formula, symmetry, system, method, remark, result, measured
CaZrSi2O7, "C2, no. 5", -, r²SCAN, -, a 6.863 Å; lattice parameter b 8.687 Å; unit-cell parameter c 4.693 Å; mass per unit volume 3.627 g cm⁻³; mean nearest-neighbor separation 1.727 Å; β (conventional cell) 101.5 °, "a = 6.852 Å (single crystal, single-crystal X-ray diffraction, on the paper's own axes), density 3.62 g/cm³ (gittinsite, calculated from X-ray cell)"
CaY2Ru(110) slab, "P4/mmm, no. 123", 4.8 Å thick, r²SCAN, -, surface energy 0.92 J m⁻², -
K2AcLaS4, "P2/m, no. 10", "neutral actinium monovacancy, 32 atoms per supercell", r²SCAN, -, net μ_spin per cell 3 μB; highest spin moment of any atom 0.458 μB, -
GaAlO3, "Cm, no. 8", "nitrogen substituting for oxygen (site 1 of 9), 1-in-27 replacement", r²SCAN, -, substitution energy 4.70 eV, -
InGaAl2P4, "I-42m, no. 121", "zinc substituting for aluminum, 1-in-16 replacement", LDA, doubtful: it includes the strain energy of another functional's geometry, substitution energy 1.55 eV, -
SrCaNI, P63mc, -, r²SCAN, -, a 3.907 Å; unit-cell parameter c 15.03 Å, -
cubic TiAl3, -, "zirconium substituting for titanium, 1-in-8 replacement", r²SCAN+D3(BJ)-ATM, -, N(E) within ~0.4 eV of E_F 0.496 states/eV per atom, -
Sc6SnSe5, "C2/m, no. 12", "neutral selenium monovacancy (site 1 of 3), 36 atoms per supercell", r²SCAN, -, N(E) within ~0.4 eV of E_F 0.534 states/eV per atom, -
Ti5O, "C2/c, no. 15", "neutral native oxygen interstitial, in the titanium-rich limit, using a cell of 36 atoms", HSE06, doubtful: it includes the strain energy of another functional's geometry, defect formation enthalpy ΔH_f 0.34 eV, -
Nb2W2MoC5, P3m1, "neutral W vacancy (site 1 of 2), 40-atom cell", v2-sregTM, -, N(E) within ~0.4 eV of E_F 0.444 states/eV per atom, -
β-Nb2C, "P-31m, no. 162", "arsenic substituting for niobium, 1-in-18 replacement", HSE06, -, N(E) within ~0.4 eV of E_F 0.334 states/eV per atom, -
BaCaGeS4, "P21/m, no. 11", "chlorine substituting for sulfur (site 1 of 3), 1-in-16 replacement", LDA, doubtful: it includes the strain energy of another functional's geometry, substitution energy 0.22 eV, -
Cs2KRhCl6, Fm-3m, "neutral Cs vacancy, 40-atom cell", r²SCAN+D3(BJ), -, net μ_spin per cell 1 μB; highest spin moment of any atom 0.160 μB, -
BaLa2Se3, P-3m1, "neutral La-on-Ba antisite, 24-atom cell, from the pure elements", SG4, -, defect formation enthalpy ΔH_f 0.21 eV, -
Hf3TiC2N2, "P4/mmm, no. 123", "neutral carbon-on-nitrogen antisite defect, 32-atom cell, chemical potentials of the pure elements", HSE06, doubtful: it includes the strain energy of another functional's geometry, defect formation enthalpy ΔH_f 1.34 eV, -
UAsSb, "P4/nmm, no. 129", "neutral antimony monovacancy, 24 atoms per supercell", r²SCAN, -, N(E) within ~0.4 eV of E_F 0.727 states/eV per atom; highest spin moment of any atom 2.144 μB, -
LaIrSb, "P31m, no. 157", -, OFR2, -, N(E) within ~0.4 eV of E_F 0.551 states/eV per atom, -
Mg2PdBi, P4/mmm, -, r²SCAN-L, doubtful: it includes the strain energy of another functional's geometry, formation energy per atom -0.35 eV per atom, -
Zn3Cd3B2P2O14, P1, -, HLE16, -, calculated band-gap energy 4.36 eV, -
Sr2Pd3GaGe4, "C222, no. 21", "calcium substituting for strontium, 1-in-6 replacement", N12, doubtful: it includes the strain energy of another functional's geometry, substitution energy 0.08 eV, -
Ga6P5Sb, "P3m1, no. 156", "neutral antimony monovacancy, 48 atoms per supercell", WC, doubtful, net μ_spin per cell 0.993 μB; highest spin moment of any atom 0.093 μB, -
CuSiAsS(11-20) slab, "R3m, no. 160", 3.8 Å thick, HSE06, -, ionization potential 5.83 eV, -
Ca5Ge3, "I4/mcm, no. 140", "arsenic substituting for germanium (9-fold site), 1-in-12 replacement", HSE06, -, N(E) within ~0.4 eV of E_F 0.165 states/eV per atom, -
Bi4SeTe5, P2/m, -, B3LYP, -, onset of the high-absorption region (α ≥ 10/μm) 1.820 eV; reflectivity at 589 nm 56.04 %; 589 nm refractive index 6.642; 193 nm refractive index 0.634; extinction coefficient κ (λ = 193 nm) 1.406, -
KCaBiI6, P312, -, HSE06, -, volume 48.0 A^3/atom, -
InSe, -, 2D sheet, rSCAN, -, CBM depth below vacuum 4.36 eV, -
In4P2AsSb, I-4, "Si substituting for P (site 1 of 2), 1 in 10", PET-OMat-S (machine-learned potential), -, substitution energy 1.29 eV, -
AlB2-type UB2, -, "niobium substituting for uranium, 1-in-12 replacement", r²SCAN, -, N(E) within ~0.4 eV of E_F 0.855 states/eV per atom, -
MgZrCo4, "F-43m, no. 216", -, vdW-DF-cx, -, N(E) within ~0.4 eV of E_F 1.246 states/eV per atom; spin polarization around the Fermi energy -46.56 %; highest spin moment of any atom 0.991 μB, -
YZr2Ga9, P4/mmm, "Ti substituting for Zr, 1 in 4", PBEsol+DMFT, -, largest local d moment surviving at long times in the paramagnet 0.143 μB; largest instantaneous d-electron local moment 1.640 μB, -
TaIr5Al4, "P4/mmm, no. 123", "neutral aluminum-on-iridium antisite defect (8-fold site), 40 atoms per supercell", r²SCAN, -, mean outward displacement of first-shell atoms from the defect site 0.046 Å; largest atomic shift in the host crystal 0.048 Å, -
TiPt8, -, "slab cut parallel to the (100) plane, about 8 Å thick, with palladium in place of the outermost platinum", PBEsol, -, work function 4.81 eV, -